Calculated properties

| Compound | Space group | System | Method | Remark | Result | experimental value |
|---|---|---|---|---|---|---|
| SrCa3Hf2Sn2O12 | P-4 | - | PBE0 | doubtful: it includes the strain energy of another functional's geometry | ΔE_mix vs. I4/m Sr2HfSnO6 and I4/m Ca2HfSnO6 3.327 meV per atom | - |
| Ru2Cl3Br3 | Amm2 | Pb substitutional on Ru (Pb_Ru), substitution level 1/8 | r²SCAN | doubtful | average DOS within approximately ±0.4 eV of the Fermi level 0.685 states/eV per atom | - |
| InS (indium monosulfide) | - | P substitutional on S (P_S) in a sheet, with 12.5% phosphorus | PBEsol | - | calculated energy gap between occupied and unoccupied states 0.031 eV | - |
| TaNbO5 | Pmm2 | Sn substituting for Ta (5-fold site), 1 in 4 | PBE | doubtful | net spin magnetization integrated over the cell 0.179 Bohr magnetons; largest on-site spin moment 0.018 Bohr magnetons | - |
| (100)-oriented ZrLiSiAs surface | P4/nmm | 5.4 Å thick film | PBE | - | average DOS within approximately ±0.2 eV of the Fermi level 0.539 states/eV per atom | - |
| MgGeTi2O6 | R3 | - | PBE | - | a-axis lattice constant 5.196 Å; c lattice constant 14.46 Å | - |
| NbWCr2N2 | P4/nmm | - | PBE | - | bulk modulus B 300 GPa | - |
| AlAs (aluminum arsenide) | - | Te substitutional on As (Te_As), substitution level 1/16 | PBEsol | - | calculated maximum gap around the Fermi energy 1.125 eV; calculated energy gap between occupied and unoccupied states 0.000 eV | undoped AlAs (F-43m): band gap 2.16 eV (approximate) |
| (110)-oriented anatase titanium dioxide surface | - | 6.7 Å thick film | HSE06 | - | calculated band-gap energy 3.77 eV | bulk TiO2 (anatase, I41/amd): band gap 3.2 eV |
| CdTeMoO6 | P-42_1m | two-dimensional crystal, 1 monolayer | r2SCAN+D3(BJ) | - | electron affinity 4.69 eV | - |
| Mo2SeS3 | Cm | - | PBE+D3(BJ) | - | average spacing between adjacent layers 6.111 Å | - |
| 1T-tin diselenide | - | two-dimensional crystal, thickness of 4 layers | HSE03 | - | calculated band-gap energy 1.02 eV | bulk SnSe2 (P-3m1): band gap 1.2 eV (300 K, optical absorption) |
| GaAl5P3Sb3 | P1 | neutral Al vacancy (site 4 of 5), 24-atom cell, from the pure elements | LDA | doubtful | defect formation enthalpy ΔHf 1.77 eV | - |
| In2Si2O7 | C2/m | (110) surface, 10.3 Å film | LDA | - | surface energy 1.11 J/m² | - |
| InGaSb2 | P1 | neutral vacancy on the Sb sublattice (V_Sb) (next to 2 Ga and 2 In), vs. pure elements, 36 atoms/cell | PBEsol | doubtful | defect formation enthalpy ΔHf 2.28 eV | - |
| (001)-oriented MoPt2 surface | Immm | 4.1 Å thick film | MEAM (force field) | - | surface energy 2.89 J/m² | - |